At the DFT (PBEsol) level, CuNiGe3O8 (Cm) shows a net magnetic moment μ of 0.23 μ_B/atom.
According to DFT (PBEsol), BaSb2Al2O7 (R32) ([11-20] axis strained by +2.4%, remaining dimensions unchanged) has a lowest ω_opt(Γ) (< 0 if imaginary) of 41.71 cm^-1, an ε∞ (isotropic average) of 3.476 and a directionally averaged long-wavelength refractive index of 1.864.
According to DFT (r2SCAN), NaLiS (F-43m) has a V/N of 19.4 Å^3/atom.
According to DFT (PBEsol), Ta2Nb (I4/mmm) has a bulk resistivity at room temperature of 15.3 μΩ cm.
At the PBEsol+SOC level, Hf2Zr2CN (Cmmm) shows a mean density of states in a window of roughly ±0.2 eV centred on EF of 0.566 states/eV per atom.
At the DFT (r2SCAN) level, KTaF6 (R-3) shows an elastic tensor component C33 of 17.20 GPa, an elastic tensor component C44 of 14.06 GPa, a Poisson's ratio (Voigt–Reuss–Hill average) of 0.345, a longitudinal wave velocity of the polycrystalline aggregate of 2.779 km/s, an aggregate shear-wave velocity VS of 1.352 km/s and an elastic Debye temperature θD of 157.7 K.
According to DFT (r2SCAN), ordered MoGe0.25Si1.75 (Pmm2) has a V/N of 13.6 Å^3/atom.
At the MS-B86bl level, TaV2N3 (R32) shows a mean density of states in a window of roughly ±0.2 eV centred on EF of 0.083 states/eV per atom.
At the r2SCAN+D3(BJ) level, 1T-PdSe2 (P = 2 GPa) shows an a-axis length of 3.731 Å, a c of 4.764 Å, a mass density of 7.644 g/cm³, an average nearest-neighbor distance ⟨dNN⟩ of 2.513 Å, a d_min(Pd–first shell) of 2.513 Å and a d_max from Pd to its first coordination shell of 2.513 Å. In the lab, PdSe2 (distorted pyrite-type orthorhombic, Pbca) at ambient pressure shows a density of 6.77 g/cm³.
At the hybrid DFT (HSE06) level, CaLu2AlO (P4/mmm) (at the lattice parameters of CaY2AlO) shows a mean density of states in a window of roughly ±0.2 eV centred on EF of 0.444 states/eV per atom.
According to hybrid DFT (HSE06), Cu2IrHg (P4/mmm) has a mean density of states in a window of roughly ±0.2 eV centred on EF of 0.420 states/eV per atom and a Fermi-surface average of vF of 5.211 10⁵ m/s.
According to hybrid DFT (HSE06), LuTe (P4/nmm) has a computed energy gap of 0.00 eV.
At the MACE-MPA-0 (machine-learned potential) level, γ-TiAl shows a V/N of 16.3 Å^3/atom.
At the hybrid DFT (HSE06) level, MnOsAl (P4/nmm) (ε_[100] = -2%, uniaxial) shows a V/N of 12.3 Å^3/atom.
According to DFT (PBEsol), Ga3BP3Sb (Amm2) (remark: without LO-TO splitting) has a highest optical phonon frequency at Γ of 619 cm^-1.
At the MS0 level, TiHfGe (P4/nmm) shows a formation energy per atom of -0.46 eV per atom.
According to hybrid DFT (HSE06), BaIrGe2 (R-3m) (remark: without LO-TO splitting) has a highest optical phonon frequency at Γ of 194 cm^-1.
At the DFT (r2SCAN) level, TiPd2 (Immm) shows a formation energy per atom of -0.66 eV per atom.
At the DFT (PBEsol) level, FrIrF6 (R-3) shows a net magnetic moment μ of 0.25 μ_B/atom.
At the optB88-vdW level, rock-salt HfN ([110], [001] shear strain component = +5.4%) shows a mean density of states in a window of roughly ±0.2 eV centred on EF of 0.294 states/eV per atom, a Fermi-surface average of vF of 10.81 10⁵ m/s and a shearing stress of 6.491 GPa.
At the hybrid DFT (HSE06) level, RhGe2 (I4/mcm) (remark: without LO-TO splitting) shows a highest optical phonon frequency at Γ of 288 cm^-1.
At the DFT (PBEsol) level, Ta3Cr2 (I4/mmm) (at the lattice parameters of Ta3Mo2) shows a lowest ω_opt(Γ) (< 0 if imaginary) of 44.94 cm^-1.
According to hybrid DFT (HSE06), Ba2CaScSb2 (P-4m2) has a bulk modulus K of 25 GPa.
At the SOGGA level, YSc2InN4 (P4/mmm) (+2% biaxial strain parallel to (001), zero out-of-plane strain) (remark: without LO-TO splitting) shows a highest optical phonon frequency at Γ of 516 cm^-1.
According to AFQMC, cubic BAs (P = 6 GPa) has a V/N of 13.1 Å^3/atom. Measurements on BAs (F-43m) at ambient pressure find a volume of 13.63 Å³/atom (diffraction).
According to DFT (r2SCAN), GaAl3P2As2 (Amm2) has an a-axis length of 3.939 Å, a unit-cell parameter b of 7.876 Å, a c of 11.14 Å, a mass density of 3.484 g/cm³, an average nearest-neighbor distance ⟨dNN⟩ of 2.397 Å and a d_min(Ga–first shell) of 2.389 Å.
According to PET-OMAD-S (machine-learned potential), Ag2LiAsTe2Se2 (C2) has a modulus of rigidity (Hill average) of 7.48 GPa, a modulus of elasticity (Hill average) of 20.98 GPa, a frequency of the highest optical mode at Γ in the computed cell of 419.8 cm^-1, a ΔH_mix relative to Ag2LiAsSe4 (I-4) and Ag2LiAsTe4 (I-4) of 4.653 meV/atom, a Poisson's ratio (Voigt–Reuss–Hill average) of 0.403 and a longitudinal wave velocity of the polycrystalline aggregate of 2.894 km/s.
At the DFT (r2SCAN) level, ScAlB4 (P6/mmm) (m/n superlattice, m = 2, n = 2) shows a formation energy per atom of -0.49 eV per atom.
According to hybrid DFT (HSE06), CdPbF6 (R-3) (remark: doubtful: it relaxed to a cell whose proportions differ from the given one's by over 8%) has a V/N of 17.6 Å^3/atom.
According to WC, Na3Ag2AuF6 (C2/m) (remark: doubtful: it includes the strain energy of another functional's geometry) has a ΔH_mix relative to NaAgF2 (C2/m) and NaAuF2 (C2/m) of -10.55 meV/atom.
At the PET-MAD-S 1.6 (machine-learned potential) level, AgHg2AlS4 (I-42m) shows a lowest ω_opt(Γ) (< 0 if imaginary) of 24.55 cm^-1, a lattice thermal conductivity at 300 K, averaged over x, y and z of 0.449 W m⁻¹ K⁻¹, a lattice contribution to the thermal conductivity normal to the c axis at 300 K of 0.465 W m⁻¹ K⁻¹, a lattice thermal conductivity in the c direction at 300 K of 0.416 W m⁻¹ K⁻¹ and a mean phonon thermal conductivity κph at 300 K, excluding phonon-isotope scattering of 0.450 W m⁻¹ K⁻¹.
According to r2SCAN+D4, K3ClBr2 (P-3m1) has a V/N of 33.9 Å^3/atom.